DFT results

When the (151) surface of Na4Ni3Sb2O10 [C2/m] is calculated with r²SCAN+U, the surface energy is 0.9 J m⁻².
We ran PBEsol, for the best-conducting or the mean polarisation on V10Ge3Si3 [Fmm2] (wavelength: 800, thickness: 10) (remark: above a zero of ε1 at 0.16 eV that is too damped to count) and found that its lowest plasmon energy for the most conductive or the average polarisation is 20.07 eV.
We ran PBEsol on hexagonal Cr1 Nb1 Si1 [P-62m] and found that its modulus of rigidity (G) is 127 GPa and its E-modulus is 320 GPa.
When rhombohedral Ag1 La1 O2 [R-3m] is calculated with r2SCAN, the crystal density is 5.95 g cm⁻³, the energy relative to competing phases is 23 meV/atom and the atomisation energy per atom is 5.49 eV atom⁻¹.
We ran r²SCAN+U on monoclinic As1 Cu2 O7 V1 [Cc] (temperature: 300) and found that its r2SCAN+U BTE 4ph share of heat-carrying phonon scattering at T = 300 K is 37.7 % and its r2SCAN+U BTE phonon MFP at 50% thermal conductivity accumulation at 300 K is 1.4 nm.
We ran r2SCAN on face-centered cubic Au and found that its volume per atom is 18 Å^3/atom. Experimentally, it has a volume of 16.96 Å³/atom (diffraction).
We ran r²SCAN+U on Dy2VO5 [P21/c] (remark: 4f levels left out) and found that its calculated Kane energy parameter of the lowest vertical band-to-band transition is 0.00 eV, its calculated offset of the absorption edge above Eg is 0.17 eV, its optical anisotropy Δn (589 nm) is 0.138 and its 589 nm refractive index is 2.21.
We ran r2SCAN on orthorhombic Cu1 In1 Mg1 Te3 [C2221] and found that its modulus of rigidity (G) is 18 GPa and its E-modulus is 48 GPa.
When triclinic Cu1 F6 V1 [P-1] is calculated with r2SCAN, the modulus of rigidity (G) is 27 GPa and the E-modulus is 62 GPa.
We ran the Boltzmann equation for a metal (r²SCAN, scaled by Ziman's formula, with PBEsol's spin-orbit correction) on tetragonal Ge1 La4 Te3 [I4/mmm] (spin-orbit: if heavy) and found that its electron-phonon resistivity at 77 K in the Ziman approximation is 5.81 micro-ohm cm.
When orthorhombic B1 Co2 Fe1 [Pnma] is calculated with r2SCAN, the modulus of rigidity (G) is 112 GPa and the E-modulus is 290 GPa.
We ran r²SCAN+U on monoclinic Cr5 Li4 O16 Ti3 [P2] and found that its volume per atom is 10 Å^3/atom.
When tetragonal Mg4 S1 Te3 [P-4m2] is calculated with Boltzmann equation in r²SCAN+rVV10, the fraction of the phonon thermal conductivity carried by interband tunneling at 300 K (r2SCAN BTE) is 0.99 %, the max-to-min anisotropy ratio of the phonon thermal conductivity at 300 K from r²SCAN BTE calculations is 1.42, the lattice contribution to the thermal conductivity along the least conducting axis at 300 K, calculated by solving the BTE with the r²SCAN functional is 6.17 W/m·K, the mean relative spectral width of the phonon modes at 300 K from Boltzmann transport theory at the r²SCAN level is 0.92 %, the direction-averaged lattice contribution to the thermal conductivity at 300 K from Boltzmann transport theory at the r2SCAN level is 7.90 W/m·K and the average lattice thermal conductivity at 300 K for a grain size of 20 nm (r2SCAN+rVV10) is 2.15 W/m·K.
When monoclinic Ge1 Mg1 O6 Pr2 [P21/c] (temperature: 300, grain: 20) is calculated with r2SCAN, the highest principal lattice thermal conductivity (LTC) at 300 K from an r2SCAN phonon BTE calculation is 6.66 W/m·K, the κL (avg., isotopically pure, 300 K, r2SCAN-BTE) is 5.68 W/m·K, the four-phonon scattering rate of heat-carrying phonons normalized to their total rate at 300 K (Boltzmann equation, r2SCAN functional) is 6.0 %, the Λ at κ_cum/κL = 0.5 (r2SCAN phonon BTE, 300 K) is 75.9 nm, the r2SCAN phonon thermal conductivity in the a direction at 300 K from Boltzmann transport theory is 6.63 W/m·K and the r2SCAN lattice thermal conductivity κL in the b direction at 300 K from the phonon Boltzmann equation is 4.96 W/m·K.
We ran r²SCAN+rVV10 on tetragonal Bi2 Te1 Tl1 [P4/mmm] and found that its crystal density is 9.44 g cm⁻³, its energy relative to competing phases is 135 meV/atom, its atomisation energy per atom is 2.56 eV atom⁻¹ and its electronic density of states at the Fermi level N(EF) is 0.62 per eV per atom.
We ran r2SCAN on the (110) face of orthorhombic Al10 Ru2 Y1 [Cmcm] and found that its surface energy is 1.6 J m⁻².